Computed values

At the r2SCAN level, Li3TiFe4O8 [P-1, No. 2] shows a max. atomic spin moment m_s of 3.860 μB.
At the PET-OMAD-S (machine-learned potential) level, NbAl [Cmmm, No. 65] (remark: without LO-TO splitting) shows an ω_max(Γ) of 315 cm^-1.
At the PBEsol level, monoclinic HfO2 [P21/c, No. 14] shows a minimum Hf–neighbor distance d_min of 2.048 angstrom.
According to PET-OMAD-S (machine-learned potential), Ge8SiC [Imm2] has a mean atomic volume of 20.0 Å3/atom.
According to PBE, KSbO2S [P4mm, No. 99] (+6.75% [001]/[110] shear strain) has an energy relative to the unstrained structure of 6.759 meV atom⁻¹ and a shear stress τ of 1.624 GPa.
In the lab, CuSbS2 (Pnma) shows a volume of 20.70 Å³/atom (diffraction). At the PET-MAD-S 1.6 (machine-learned potential) level, CuSbS2 [C2/m, No. 12] shows a mean atomic volume of 18.9 Å3/atom.
According to r2SCAN, NiFe [R-3m, No. 166] (remark: doubtful: it includes the strain energy of another functional's geometry) has a structural energy difference relative to the P4/mmm form of 106.8 meV atom⁻¹.
At the PBE level, PrAuPb [P63/mmc] (on the lattice of PrAuSn) shows a mean density of states in a window of roughly ±0.2 eV centred on E_F of 1.973 states/eV per atom, a spin polarisation near the Fermi level of 78.76 % and a max. atomic spin moment m_s of 2.083 μB.
According to PET-OMat-S (machine-learned potential), Co10NiIr [P3m1, No. 156] has a lowest Γ-point phonon frequency excluding acoustic modes (imaginary reported as negative) of 36.00 cm^-1.
At the PBEsol level, Co3Pd [Imm2] (spins ferromagnetic) shows a cell parameter a of 2.568 angstrom, a b of 8.193 angstrom, a c-axis lattice parameter of 4.394 angstrom, a density ρ of 10.17 g/cc and an average nearest-neighbour interatomic distance of 2.481 angstrom.
At the PBE+U level, Mg2CrAs2O9 [Iba2, No. 45] shows a max. atomic spin moment m_s of 2.210 μB.
At the MACE-MPA-0 (machine-learned potential) level, Cu4In3Sn [Pmm2] (+2.4% uniaxial strain along [001], other dimensions held) shows an energy relative to the unstrained structure of 3.508 meV atom⁻¹ and a uniaxial stress (+ tensile, − compressive) of 2.439 GPa.
According to r2SCAN, ZrTaNbN3 [Imm2] (+1.2% biaxial strain in the (001) plane) has a mean density of states in a window of roughly ±0.2 eV centred on E_F of 0.369 states/eV per atom, an energy relative to the unstrained structure of 4.818 meV atom⁻¹ and an average in-plane stress (tensile positive) of 5.801 GPa.
According to PBEsol, ScGaAlN3 [I4mm] (-2% biaxial strain in the (001) plane) (remark: without LO-TO splitting) has an ω_max(Γ) of 692 cm^-1.
According to PBEsol, Na4FeO3 [Cc] (remark: doubtful) has a direction-averaged hole mass m_h (harmonic mean) of 2.265 m_e.
According to r2SCAN, ZrZnSi [P-62m, No. 189] has a density ρ of 6.194 g/cc, an average nearest-neighbour interatomic distance of 2.575 angstrom, a cell parameter a of 6.753 angstrom, a c-axis lattice parameter of 3.761 angstrom and a ⟨d⟩ from the Zn site to its 12 NNs of 2.859 angstrom.
According to PET-MAD-S 1.6 (machine-learned potential), AgNbP2 [R-3m] (remark: doubtful: it relaxed to a cell whose proportions differ from the given one's by over 8%) has a mean atomic volume of 17.7 Å3/atom.
According to r2SCAN+rVV10, ilmenite-type MnSnO3 has a net magnetization of 0.00 μB/atom.
At the GFN1-xTB (tight binding) level, GeSi2N4 [Cc, No. 9] (-1% (001) biaxial strain) shows an energy relative to the unstrained structure of 2.403 meV atom⁻¹ and an average in-plane stress (tensile positive) of -3.586 GPa.
Experiment gives AlSb (F-43m) a volume of 28.86 Å³/atom (diffraction). At the PET-OMat-S (machine-learned potential) level, wurtzite AlSb [P63mc] shows a mean atomic volume of 30.2 Å3/atom.
At the EAM (force field) level, MgAl [Imma] shows a mean atomic volume of 19.2 Å3/atom.
At the HSE06@PBE level, HfSi2GeO8 [Cm] shows a computed smallest direct gap of 5.513 eV.
At the PBE level, NaNbO3 [Pm-3m] shows a structural energy difference relative to the R3c form of 24.33 meV atom⁻¹.
At the PET-OMat-S (machine-learned potential) level, VGeSi [Fdd2, No. 43] (uniaxially strained by +1.5% along [100], zero transverse strain) shows an energy relative to the unstrained structure of 2.599 meV atom⁻¹ and a uniaxial stress (+ tensile, − compressive) of 3.936 GPa.
At the r2SCAN level, Pb2ZrTiO6 [P4/mmm, No. 123] (P = 6 GPa) shows a computed electronic band gap of 2.02 eV.
At the PBE level, YScN2 [P4/mmm, No. 123] (uniaxial [100] strain of -3%) (remark: without LO-TO splitting) shows an ω_max(Γ) of 510 cm^-1.
At the r2SCAN+rVV10 level, W3Hf5Si6Ge2 [Pmm2, No. 25] (in the W3Ti5Si6Ge2 lattice) shows a mean density of states in a window of roughly ±0.4 eV centred on E_F of 0.342 states/eV per atom.
At the LDA level, WTa2 [P-3m1] shows a lowest Γ-point phonon frequency excluding acoustic modes (imaginary reported as negative) of 124.4 cm^-1.
At the PBEsol level, Sn2GeSi3N8 [Pm, No. 6] (-2% (001) biaxial strain) shows an electron band mass of 0.34 m_e.
According to PBEsol, TbAg2Ga [Fm-3m, No. 225] has a mean atomic volume of 19.1 Å3/atom.
At the r2SCAN+rVV10 level, a 2D sheet of WSe2 (-0.5% in-plane biaxial strain) shows a computed electronic band gap of 1.76 eV.
According to PBEsol, Fe5Ni [P-6m2, No. 187] has a mean atomic volume of 10.0 Å3/atom.